First-principles data

DFT-HSE06 run on YScIn2N4 (Pmm2) finished: calculated lowest direct band-gap energy E_dir = 2.634 eV
PBEsol+D3(BJ)-ATM run on CsK2P (Fm-3m) finished: lowest zone-center optical phonon frequency (negative if imaginary) = 81.80 1/cm, ε∞ (isotropic average) = 6.916, polarization-averaged long-wavelength refractive index = 2.630, optical anisotropy Δn (ne − no) = 0.000
LDA+U run on tetragonal CuO (P42/mmc) (remark: without LO-TO splitting) finished: highest-frequency Γ mode without LO–TO splitting = 555 1/cm [experiment: CuO (monoclinic (tenorite), C2/c): highest zone-centre phonon = 625 cm⁻¹ (powder, 300 K, Raman spectroscopy)]
PBEsol+D3(BJ) run on orthorhombic Ca2BiSb2 (Immm), biaxially strained by +2.4% in the (100) plane, cell otherwise fixed finished: calculated VBM–CBM gap = 0.0 eV
DFT-PBEsol run on rhombohedral Sn5Ge4Si (R3m) finished: E_f = 0.1 eV/atom
r2SCAN+D3(BJ)-ATM run on NaCl-type SrO, under biaxial strain of +1.6% in the (001) plane (remark: without LO-TO splitting) finished: highest-frequency Γ mode without LO–TO splitting = 242 1/cm [experiment: unstrained SrO (Fm-3m): highest zone-centre phonon = 227 cm⁻¹ (infrared dielectric response)]
DFT-r2SCAN run on hexagonal La2Ni3Si (P-6m2) finished: E_f = -0.5 eV/atom
MACE-MPA-0 (machine-learned potential) run on tetragonal Ba2CaAl (P4/mmm) finished: bulk modulus K = 17 GPa
DFT-r2SCAN run on monoclinic Cs2HgBr3Cl (Cm) (remark: without LO-TO splitting) finished: highest-frequency Γ mode without LO–TO splitting = 279 1/cm
r2SCAN+SOC run on Mg2Ir2P (P4/mbm) finished: average DOS within approximately ±0.2 eV of the Fermi level = 0.519 states/eV per atom
DFT (LDA) run on hexagonal Mg3Ir2RhAl3 (P-62m) finished: average DOS within approximately ±0.2 eV of the Fermi level = 0.381 states/eV per atom
MN12-SX run on trigonal TlBiCl6 (P312), lattice parameters set to InBiCl6 values finished: calculated VBM–CBM gap = 3.0 eV